DFT results

Compound, Symmetry, Case, Theory, Remark, V/N [Å³/atom], experimental value
rubidium iodide (RbI), "P63/mmc, #194", at 1 GPa, PBE+D3, -, 47.7, RbI (Fm-3m) at ambient pressure: volume = 49.21 Å³/atom (diffraction)
AgCuZn2, P4/mmm, +3% uniaxial strain along [110], GGA-PBE, -, 14.7, -
VCr2AlO6, "R3, #146", -2% biaxial strain in the (0001) plane, SevenNet-0+D3(BJ) (machine-learned potential), not the ground state, 9.8, -
AlB5N5P, P3m1, -, PET-OMAD-S+D3(BJ) (machine-learned potential), -, 9.2, -
zinc-blende aluminum phosphide, "F-43m, #216", -, LAK, -, 20.8, -
ordered Ge0.5Si2.5N4, "Pm, #6", +2% uniaxial strain along [010], r²SCAN, -, 10.8, -
orthorhombic germanium monosulfide, "Pnma, #62", -, rev-vdW-DF2, -, 20.8, volume = 20.48 Å³/atom (diffraction)
AuCu2Sn, "Amm2, #38", +0.5% biaxial strain in the (001) plane, GGA-PBE, -, 16.6, -